Calculated properties

According to TASK, Ga7AlAs8 (F-43m) has a calculated energy band gap of 1.75 eV.
At the an optimally tuned hybrid with spin-orbit coupling level, wurtzite-derived ZnSiN2 shows a calculated energy band gap of 5.50 eV.
Measurements on Bi2LaO4Cl (P21/c) find a band gap of 2.79 eV (powder, optical absorption edge). According to HSE06, Bi2LaO4Cl (P4/mmm, #123) has a calculated energy band gap of 2.23 eV.
At the HSE06 level, Be2Ge2As3P (C2, #5) shows a calculated energy band gap of 1.31 eV.
At the HSE06 level, AlIn3O6 (R3, #146) shows a calculated energy band gap of 3.39 eV.
At the r2SCAN level, Hf3Te (Pm-3m) shows a calculated energy band gap of 0.00 eV.
At the r2SCAN+U level, MoTaCa2O6 (P2_1/c, #14) shows a calculated energy band gap of 2.54 eV.
At the r2SCAN level, Ca4Al6O12Te (I-43m) shows a calculated energy band gap of 3.67 eV.
According to HSE06, Be2MgP2 (P-3m1, #164) has a calculated energy band gap of 1.28 eV.
According to DD-r2SCANH with spin-orbit coupling, GaZn2CuTe4 (I-42m, #121) has a calculated energy band gap of 1.51 eV.
Experimentally, Ga2Se3 (Cc) has a band gap of 1.96 eV (β, 300 K, indirect, electroabsorption). According to DD-r2SCANH with spin-orbit coupling, beta-Ga2Se3 (Cc, #9) has a calculated energy band gap of 2.39 eV.
Measurements on Mg2Ge (Fm-3m) find a band gap of 0.54 eV (antifluorite, 298 K). According to HSE06, antifluorite Mg2Ge (Fm-3m, #225) has a calculated energy band gap of 0.52 eV.
According to r2SCAN, Co16Zr6Ge7 (Fm-3m, #225) has a calculated energy band gap of 0.00 eV.
At the r2SCAN+rVV10 level, CdIn2SnP4 (I-42m) shows a calculated energy band gap of 0.92 eV.
According to an optimally tuned hybrid with spin-orbit coupling, MgZn2Se3 (Cmc21) has a calculated energy band gap of 3.66 eV.
At the HSE06 level, Bi2Ca3Te6 (R-3m, #166) shows a calculated energy band gap of 1.35 eV.
According to DD-r2SCANH with spin-orbit coupling, CuK2P (Cmcm, #63) has a calculated energy band gap of 2.30 eV.
At the r2SCAN level, GaCo5Mn4 (P4/mmm, #123) shows a calculated energy band gap of 0.00 eV.
As measured, Ag2SrGeS4 (tetragonal) has a band gap of 1.73 eV. According to r2SCAN, Ag2SrGeS4 (I222, #23) has a calculated energy band gap of 0.85 eV.
At the DD-r2SCANH with spin-orbit coupling level, In3LaS6 (P2_1/m, #11) shows a calculated energy band gap of 2.30 eV.
When SnInCuSe4 (tetragonal) is measured, the band gap is 0.71 eV. At the r2SCAN level, SnInCuSe4 (Imma, #74) shows a calculated energy band gap of 0.13 eV.
At the an optimally tuned hybrid with spin-orbit coupling level, Ga2GeTe (I-42d, #122) shows a calculated energy band gap of 1.04 eV.
According to r2SCAN, InMg2PN4 (Pmn2_1, #31) has a calculated energy band gap of 2.36 eV.
At the HSE06 level, Ca2MgIrO6 (P21/c) shows a calculated energy band gap of 1.64 eV.
According to r2SCAN+rVV10, HfSBr (Pmmn, #59) has a calculated energy band gap of 0.00 eV.
According to HSE06, GdK2Cl5 (Pnma, #62) has a calculated energy band gap of 6.11 eV.
At the HSE06 level, sulvanite-type VCu3Te4 (P-43m, #215) shows a calculated energy band gap of 1.15 eV.
At the HSE06 level, BeK2F4 (Pnma, #62) shows a calculated energy band gap of 9.62 eV.
At the HSE06 level, LaInS3 (Pnma) shows a calculated energy band gap of 1.80 eV.
At the r2SCAN level, GaCoTi (P-62m, #189) shows a calculated energy band gap of 0.00 eV.
At the HSE06 level, BeCsSbSe3 (Cmc2_1, #36) shows a calculated energy band gap of 1.20 eV.
At the HSE06 level, BeGeP2 (I-42d) shows a calculated energy band gap of 1.53 eV.